Computed values

crystal	space group	system	method	remark	result	lab value
Cu2Ga2SSe3	C2	-	HSEsol	-	theoretical band-gap energy 1.6 eV	CuGaS0.5Se1.5 (alloy, I-42d): optical gap = 1.67 eV (absorption)
Mo2SSeTe2	R3m	+2.4% biaxial strain in the (0001) plane	DFT-HSE06	-	theoretical E_g (direct) 1.071 eV	-
Ge2Si2TiW	F222, No. 22	-	DFT-HSE06	-	theoretical band-gap energy 0.0 eV	-
CaPZn	C2/m, No. 12	+3% axial strain in the [010] direction	DFT-PBEsol	-	energy relative to the unstrained structure 3.862 meV/atom; uniaxial stress (tension positive) 1.937 GPa	-
F6FeTa	Fm-3m, No. 225	[001] axis strained by +2%, remaining dimensions unchanged	DFT-r2SCAN	-	average DOS within approximately ±0.2 eV of the Fermi level 0.643 states/eV per atom; spin polarisation in the vicinity of the Fermi level -100 %; maximum local spin moment 3.411 μ_B; energy relative to the unstrained structure -2.724 meV/atom; uniaxial stress (tension positive) 1.803 GPa	-
SnZn4Se5	I-4m2	-	DFT-PBEsol	doubtful	average high-frequency dielectric constant 8.618; long-wavelength refractive index n_∞ averaged over polarisation directions 2.936	-
Sn3ZnO4	Amm2	-	rVV10	-	ΔE_f -1.4 eV/atom	-
PbSi4C5	I-4	-	DFT-HSE06	-	theoretical E_g (direct) 3.285 eV	-
ordered HgSe0.5Te0.5	R3m, No. 160	+4.5% (11-20) biaxial strain	DFT-r2SCAN	-	lattice parameter a 4.625 Å; lattice parameter c 46.15 Å; density ρ 7.404 g/cm3; average distance from each atom to its closest neighbor 2.779 Å; shortest Se–X distance (X in the first shell) 2.718 Å; first-shell Se bond distance (max.) 2.815 Å	-
AlNaPoTe	Ima2, No. 46	-	r2SCAN+D3(BJ)-ATM	-	average high-frequency dielectric constant 7.408; long-wavelength refractive index n_∞ averaged over polarisation directions 2.722	-
β-Cu3Ti	-	-1% axial strain in the [010] direction	PET-OMAD-S (machine-learned potential)	-	energy relative to the unstrained structure 0.486 meV/atom; uniaxial stress (tension positive) -1.242 GPa	-
BiTiZr	I4/mmm, No. 139	-	DFT-PBEsol	-	average DOS within approximately ±0.2 eV of the Fermi level 1.107 states/eV per atom; isotropic shear modulus μ (Hill approximation) 18.31 GPa; E_Hill 51.63 GPa; elastic stiffness coefficient c11 109.1 GPa; elastic stiffness coefficient c12 90.54 GPa; elastic stiffness coefficient c13 68.47 GPa	-
LaS4Sc3	Pm-3m, No. 221	+1.5% equibiaxial strain in (001), other strain components zero	MS2	-	average DOS within approximately ±0.2 eV of the Fermi level 0.593 states/eV per atom	-
Ti4As5	I4/m	-	DFT-HSE06	-	ΔE_f -0.9 eV/atom	-
BaZnO2	R-3m	-	DFT-r2SCAN	-	isotropic average of the lattice thermal conductivity tensor at 300 K 7.747 W m⁻¹ K⁻¹; lattice thermal conductivity κ_⊥ (normal to c) at 300 K 6.744 W m⁻¹ K⁻¹; c-axis κ_lat at 300 K 9.753 W m⁻¹ K⁻¹; isotopically pure lattice thermal conductivity κ_pure at 300 K, averaged over x, y and z 7.811 W m⁻¹ K⁻¹	-
AlAsIn2N2	P3m1, No. 156	at the lattice parameters of In2AlN2P	DFT-PBEsol	-	theoretical band-gap energy 0.0 eV	-
Heusler MnRh2Sn	Fm-3m	-	HSE12	-	volume 15 A^3/atom	volume = 15.27 Å³/atom (diffraction)
AgInSe4Zn2	I-42m, No. 121	-	r2SCAN+rVV10	-	electron band mass 0.10 m_e	-
KGa2F7	Cmmm	-	DFT-PBEsol	-	static k value 14	-
AgAuPd2Sc2	Amm2, No. 38	-	HSE12s	-	volume 18 A^3/atom	-
AlCu3O6Sc2	C2/m, No. 12	-	PET-MAD-S 1.6 (machine-learned potential)	-	isotropic shear modulus μ (Hill approximation) 58.68 GPa; E_Hill 156.2 GPa; frequency of the highest optical mode at Γ in the computed cell 702.2 cm-1; ΔE_mix vs. R-3m CuAlO2 and R-3m CuScO2 33.42 meV/atom; Poisson's ratio from the Hill-averaged bulk and shear moduli 0.331; longitudinal acoustic velocity (polycrystalline average) 6.996 km s⁻¹	-
Cu3InO6Y2	C2/m, No. 12	-	DFT (LDA)	doubtful: it includes the strain energy of another functional's geometry	ΔE_f -2.1 eV/atom	-
Ti2Ga	I4/mmm	-	PET-OMAD-S (machine-learned potential)	-	ΔE_f -0.4 eV/atom	Ti2Ga (P63/mmc): formation enthalpy = -117 kJ/mol, or -0.404 eV per atom (give or take 0.015, by high-temperature direct synthesis calorimetry)
Ag2CuZr	I-4m2, No. 119	at the lattice parameters of ZrAuAg2	DFT-HSE06	-	theoretical band-gap energy 0.0 eV	-
Al2I6Sn	R3, No. 146	-	SevenNet-0+D3(BJ) (machine-learned potential)	-	volume 40 A^3/atom	-
ordered In0.25Ga0.75N	P3m1, No. 156	-	DFT-r2SCAN	-	ΔE_f -0.5 eV/atom	-
HfIn3Nb2Ti6	Cmmm, No. 65	+2.4% (001) biaxial strain	DFT-r2SCAN	without LO-TO splitting	highest phonon wavenumber at q = 0 (without LO–TO splitting) 242 cm-1	-
TaW5	Cmmm, No. 65	-2.4% axial strain in the [001] direction	HISS	-	theoretical band-gap energy 0.0 eV	-
In3Te4	R-3m, No. 166	+1% equibiaxial strain in (0001), other strain components zero	rVV10	-	average DOS within approximately ±0.2 eV of the Fermi level 0.283 states/eV per atom; energy relative to the unstrained structure 1.819 meV/atom; average in-plane normal stress (+ tensile, − compressive) 0.872 GPa	-
Mo2TaTi	F-43m, No. 216	-	rVV10	-	volume 17 A^3/atom	-
IrNb6Pt	Pm-3, No. 200	-	PET-OMAD-S (machine-learned potential)	-	isotropic shear modulus μ (Hill approximation) 81.61 GPa; E_Hill 215.8 GPa; frequency of the highest optical mode at Γ in the computed cell 271.1 cm-1; ΔE_mix vs. Pm-3n Nb3Pt and Pm-3n Nb3Ir 0.707 meV/atom; Poisson's ratio from the Hill-averaged bulk and shear moduli 0.322; longitudinal acoustic velocity (polycrystalline average) 5.164 km s⁻¹	-
Au3RbS2	P-3m1, No. 164	-	M06-2X	-	theoretical band-gap energy 4.9 eV	-